Simulation summary

- FeCu4S4 (I-42m): PBEsol+SOC calculated electronic band gap 0.00 eV
- YSc<sub>3</sub>O<sub>8</sub> (Cm), under biaxial strain of -0.8% in the (010) plane: SevenNet-l3i5 (machine-learned potential) E<sub>strain</sub> 1.040 meV per atom, half-trace of the in-plane stress tensor (compression negative) -1.808 GPa
- AgGaP<sub>2</sub>Se<sub>6</sub> (C2): r²SCAN+D3(BJ) E<sub>form</sub> -0.27 eV atom⁻¹
- HfSeTe (P3m1): r²SCAN+D3(BJ) length of lattice vector a 3.863 Å, unit cell dimension c 6.509 Å, D<sub>calc</sub> 7.600 g/cm^3, average nearest-neighbour interatomic distance 2.739 Å, average distance from Te to its 3 nearest neighbors 2.883 Å
- CaAgIn (I4/mmm): GGA-PBEsol ρ(300 K) 15.7 μΩ·cm
- Li<sub>4</sub>MgN<sub>2</sub> (R-3m): r²SCAN (remark: doubtful) m<sub>h</sub>* (harmonic average over directions) 1.571 mₑ
- CsRbLi<sub>4</sub>Bi<sub>2</sub> (Pmm2): GGA-PBEsol effective mass of electrons 0.11 mₑ
- In<sub>5</sub>P<sub>4</sub>As (I-4): GGA-PBEsol B<sub>0</sub> 65 GPa
- SnCd<sub>2</sub>Zn<sub>3</sub>Te<sub>6</sub> (P3m1): HSE calculated electronic band gap 1.10 eV
- rhombohedral LaFeO<sub>3</sub>, under biaxial strain of +1.2% in the (0001) plane: r²SCAN electronic density of states near the Fermi level (within about 0.2 eV) 0.134 states/eV per atom, spin polarization near the Fermi level -15.55 %, largest atomic spin magnetic moment 4.066 Bohr magnetons, E<sub>strain</sub> 3.696 meV per atom, half-trace of the in-plane stress tensor (compression negative) 4.161 GPa; vs experimental value: unstrained LaFeO3 (Pnma): ordered moment 4.65 μB (for Fe, 43 K, neutron powder diffraction)
- MgCuZn2O4 (Pmm2): B1WC total magnetic moment per atom 0.12 Bohr magnetons per atom
- TaNbCo<sub>4</sub>Al<sub>6</sub> (I4/mmm): r²SCAN electronic density of states near the Fermi level (within about 0.4 eV) 0.485 states/eV per atom